First-principles data

compound & symmetry & system & functional & remark & result & measured \\
\hline
SnHfSi2O7 & C2, #5 & - & optB88-vdW & - & calculated Eg (direct) 3.155 eV & - \\
Ir2GaAl & P4/mmm, #123 & - & MACE-MPA-0 (machine-learned potential) & - & elastic constant C44 105.6 GPa; Poisson's ratio νH in the Hill approximation 0.357; polycrystalline longitudinal sound velocity 5.021 km/s; transverse elastic wave velocity in the polycrystal 2.366 km/s; ΘD (elastic) 329.6 K & - \\
TiRh5 & Cmmm & - & r²SCAN & - & formation energy per atom -0.44 eV per atom & - \\
wurtzite CdS & - & uniaxially strained by -2.25% along [1-100] & HSE06 & - & calculated band-gap energy 2.12 eV & unstrained CdS (P63mc): band gap 2.4 eV (bulk) \\
Cd2Hg4STe5 & P3m1, #156 & uniaxially strained by +1.5% along [1-100] & Stillinger-Weber (force field) & - & lowest zone-center optical phonon frequency (negative if imaginary) 20.52 cm^-1 & - \\
BaMg2Cu2 & I4/mmm, #139 & - & MN15-L & - & electronic density of states near the Fermi level (within about 0.2 eV) 0.596 states/eV per atom & - \\
ScGaZnO4 & R3m, #160 & biaxially strained by -0.75% in the (0001) plane & PBEsol & - & V/N 11.1 Å3/atom & - \\
CuAgZn2 & Fm-3m, #225 & keeping the PdAgZn2 lattice & HISS & - & electronic density of states near the Fermi level (within about 0.2 eV) 0.209 states/eV per atom; average vF 16.53 10⁵ m/s & - \\
Nb3Co2Al3 & P-62m, #189 & - & PBEsol+SOC & - & net spin moment 0.21 μ_B/atom & - \\
MoOBr2Cl2 & P1, #1 & - & r2SCAN+rVV10 & - & energy relative to the composition-weighted average of MoOCl4 and MoOBr4 in their I4 forms -0.452 meV/atom & - \\
As2O3 & Fdd2, #43 & - & PBEsol & - & V/N 18.5 Å3/atom & As2O3 (P21/c): volume 15.41 Å³/atom (diffraction) \\
chalcopyrite CuGaS2 & I-42d, #122 & -3% [110] uniaxial strain, lateral dimensions fixed & PBEsol & - & lowest zone-center optical phonon frequency (negative if imaginary) 80.95 cm^-1 & - \\
TlNa2CuO2 & I4mm, #107 & - & r2SCANh & - & calculated Eg (direct) 0.775 eV & - \\
ZrV5Ga2N2 & Amm2, #38 & - & vdW-DF3-opt1 & - & electronic density of states near the Fermi level (within about 0.2 eV) 0.826 states/eV per atom & - \\
Mg2NiO3 & Immm, #71 & - & rigid-ion Morse (force field) & - & V/N 9.4 Å3/atom & - \\
CsBaN3O6 & R3, #146 & - & r²SCAN & doubtful & harmonic mean of the directional hole effective masses 3.683 m₀ & - \\